First-principles data

Experiment gives MnCr2S4 (Fd-3m) a saturation moment per atom of 0.171 μB (spinel, 1.5 K, extrapolated to zero field, magnetization). When spinel MnCr2S4 [Fd-3m] is calculated with DFT-LDA, the net magnetic moment is 0.1 μB per atom.
When monoclinic Fe$_4$Al$_{13}$ is calculated with r2SCANh, the net magnetic moment is 0.1 μB per atom.
We ran RPBE on orthorhombic Ruddlesden–Popper La4310 [Cmce] (remark: in its own antiferromagnetic order) and found that its net magnetic moment is 0.0 μB per atom.
We ran AM05 on GdRh$_2$Si$_2$ [I4/mmm] (remark: in its own antiferromagnetic order) and found that its net magnetic moment is 0.0 μB per atom.
We ran HSE06+D3 on RbOs2O6 [Fd-3m] and found that its net magnetic moment is 0.1 μB per atom.
As measured, Tb3Fe5O12 (Ia-3d) has a saturation moment per atom of 0.91 μB (garnet, 0 K). When terbium iron garnet [Ia$\bar{3}$d] is calculated with RPBE (remark: 4f moments left out), the net magnetic moment is 0.2 μB per atom.
We ran DFT-LDA on tungsten ditelluride [Pmn2$_1$] and found that its net magnetic moment is 0.0 μB per atom.
We ran r2SCANh on LuCo$_3$ [R$\bar{3}$m] and found that its net magnetic moment is 1.1 μB per atom.
In the lab, Fe3Sn2 (R-3m) shows a net moment of 1.26 μB/atom (roughly, at 5 K, by magnetometry, on a single crystal). When kagome Fe$_3$Sn$_2$ is calculated with BLYP, the net magnetic moment is 1.2 μB per atom.
When Heusler Ni$_2$TiIn is calculated with HSEsol, the net magnetic moment is 0.0 μB per atom.
When tungsten tetrachloride [C2/m] is calculated with rev-vdW-DF2, the net magnetic moment is 0.0 μB per atom.
When NaVSi$_2$O$_6$ [C2/c] is calculated with vdW-DF3-opt2, the net magnetic moment is 0.2 μB per atom.
Measurements on Ni2MnIn (Fm-3m) find a saturation moment per atom of 1.1 μB. We ran DFT (PBE) on Heusler Ni$_2$MnIn and found that its net magnetic moment is 1.1 μB per atom.
We ran BLYP on Ni$_{31}$Si$_{12}$ [P321] and found that its net magnetic moment is 0.0 μB per atom.
When V [Im-3m] is calculated with BEEF-vdW, the net magnetic moment is 0.0 μB per atom.
In the lab, ZnCr2Se4 (Fd-3m) shows a saturation moment per atom of 0.8571 μB (spinel, 2 K, magnetisation). We ran LAK on spinel ZnCr$_2$Se$_4$ and found that its net magnetic moment is 0.9 μB per atom.
We ran revPBE on half-Heusler TiCoSb [F-43m] and found that its net magnetic moment is 0.0 μB per atom.
We ran AM05 on CeNiC2 [Amm2] and found that its net magnetic moment is 0.0 μB per atom.
We ran B3LYP on 1T-NiTe2 [P-3m1] and found that its net magnetic moment is 0.1 μB per atom.
When CdI2-type titanium dichloride is calculated with BEEF-vdW (remark: in its own antiferromagnetic order), the net magnetic moment is 0.0 μB per atom.
When hexagonal CrH [P63/mmc] is calculated with r2SCAN0 (remark: in its own antiferromagnetic order), the net magnetic moment is 0.0 μB per atom.
We ran RPBE on copper iron selenide [P$\bar{4}$2m] (remark: in its own antiferromagnetic order) and found that its net magnetic moment is 0.0 μB per atom.
When Fe$_3$Al$_2$Si$_3$O$_{12}$ [Ia$\bar{3}$d] is calculated with vdW-DF-cx (remark: in its own antiferromagnetic order), the net magnetic moment is 0.0 μB per atom.
We ran r2SCANh on perovskite potassium nickel trifluoride [Pm$\bar{3}$m] (remark: in its own antiferromagnetic order) and found that its net magnetic moment is 0.0 μB per atom.
When gadolinium cuprate [I4/mmm] is calculated with PBE+D3 (remark: in its own antiferromagnetic order), the net magnetic moment is 0.0 μB per atom.
When α-VIr [Cmmm] is calculated with r2SCAN+rVV10, the net magnetic moment is 0.0 μB per atom.
When Co3Al2Si3O12 [Ia-3d] is calculated with BLYP (remark: in its own antiferromagnetic order), the net magnetic moment is 0.0 μB per atom.
When Pd$_2$HfIn [Fm$\bar{3}$m] is calculated with B3LYP, the net magnetic moment is 0.0 μB per atom.
When Fe$_2$BP$_3$O$_{12}$ [P6$_3$/m] is calculated with vdW-DF3-opt2 (remark: in its own antiferromagnetic order), the net magnetic moment is 0.0 μB per atom.
We ran r2SCAN0 on Zr$_5$Ge$_3$ [P6$_3$/mcm] and found that its net magnetic moment is 0.0 μB per atom.
We ran PBE+D3 on AlB2-type uranium diboride and found that its net magnetic moment is 0.0 μB per atom.
Experiment gives Cs2CuCl4 (tetragonal layered, I4/mmm) a saturation moment per atom of 0.1557 μB (in the basal plane, 2 K, SQUID magnetization). We ran r2SCAN+rVV10 on cesium tetrachlorocuprate [Pnma] and found that its net magnetic moment is 0.1 μB per atom.